Computed values

Compound & Symmetry & Theory & Remark & Result & observed \\
\hline
Cr$_3$Si$_2$V$_3$ & R32 & Meep, on r2SCAN & - & extinction ratio of the wire-grid polariser at a wavelength of 193 nm 19.6 dB; pass-axis transmittance of the wire grid at 193 nm 30 % & - \\
AlZn$_2$Zr$_2$ & I4/mmm & DFT (r2SCAN) & - & magnetic moment 0.00 μ_B/atom & - \\
Al$_2$GeMgN$_4$ & I$\bar{4}$2m & DFT (r2SCAN) & - & κ$_{lat}$ along the a axis at 300 K from the phonon Boltzmann equation in r2SCAN 93.58 W/m-K; BTE-calculated b-direction phonon thermal conductivity κ$_{ph}$ at 300 K in r2SCAN 93.58 W/m-K; κ$_L$ along c at 300 K (r2SCAN-BTE) 89.98 W/m-K; phonon MFP at 50% of cumulative κ$_L$ at 300 K from the Boltzmann transport equation with r2SCAN 192.2 nm; r2SCAN-BTE orientationally averaged lattice thermal conductivity at 300 K in the isotopically pure limit 104.70 W/m-K; proportion of heat-carrying phonon scattering due to four-phonon interactions in an r2SCAN BTE calculation at 300 K 1.0 % & - \\
orthorhombic MgN$_2$Si & Pna2$_1$ & Boltzmann equation in r2SCAN+rVV10 & - & off-diagonal share of the lattice thermal conductivity at 300 K from r2SCAN Boltzmann transport 0.52 %; ratio of maximum to minimum directional lattice thermal conductivity at 300 K from the Boltzmann transport equation with the r2SCAN functional 1.15; smallest principal value of the lattice thermal conductivity tensor at 300 K from the Boltzmann transport equation with r²SCAN 54.43 W/m-K; mean relative phonon linewidth at 300 K (BTE, r2SCAN) 0.40 %; BTE-calculated mean phonon thermal conductivity κ$_{ph}$ at 300 K using the r²SCAN functional 59.59 W/m-K & thermal conductivity = 23 W/(m K) (polycrystal, 300 K) \\
N$_5$Sr$_5$Ta & Pbcm & DFT (r2SCAN) & - & magnetic moment 0.00 μ_B/atom & - \\
ErOSi & R$\bar{3}$m & hybrid DFT (HSE06) & 4f levels left out & computed lowest direct bandgap 1.62 eV; computed SOC-corrected band gap 1.21 eV & - \\
Ba3As2P & P-62m & phonons at Γ and the response to a field (r2SCAN+rVV10) & - & AMSET input static dielectric constant ε$_0$ 13.0; effective phonon energy for polar optical scattering 22 meV & - \\
CaCoF$_6$ & R$\bar{3}$ & r2SCAN+U+rVV10 & the magnetic order is undecided & magnetic moment 0.12 μ_B/atom & - \\
zinc-blende AlP & - & HSE06 with spin-orbit coupling & - & topological bandgap E$_g$,topo (HSE06) 0.00 eV & - \\
C$_3$SiZr$_4$ & P6$_3$/mmc & r2SCAN, for the best-conducting or the mean polarisation & above a zero of ε1 at 0.77 eV that is too damped to count & energy of the first plasmon for the polarisation of highest conductivity or averaged over polarisations 19.76 eV & - \\
Ni$_2$RhTa & Amm2 & r2SCAN, for the best-conducting or the mean polarisation & above a zero of ε1 at 0.23 eV that is too damped to count & energy of the first plasmon for the polarisation of highest conductivity or averaged over polarisations 15.52 eV & - \\
GaNiTi & P$\bar{6}$2m & DFT (PBEsol) & - & magnetic moment 0.00 μ_B/atom & - \\
MgMn$_6$Sn$_6$ & P6/mmm & r2SCAN+DMFT at 600 K with a fixed double counting, paramagnetic, with an assumed rate for phonons & - & electrical resistivity at 600 K from dynamical mean-field theory 213 micro-ohm cm; Seebeck coefficient S of the paramagnetic phase at T = 600 K from DMFT -3 μV K⁻¹ & - \\
Cu$_2$NiO$_5$Si & C2/c & r2SCAN+U & - & computed bandgap energy 1.26 eV & - \\
Fe$_6$Ge$_4$Zr & R$\bar{3}$m & DFT (r2SCAN) & - & V/N 13.7 A^3/atom & - \\
O$_8$SnZr$_3$ & P$\bar{4}$3m & r2SCAN+rVV10 & - & bulk elastic modulus 229 GPa & - \\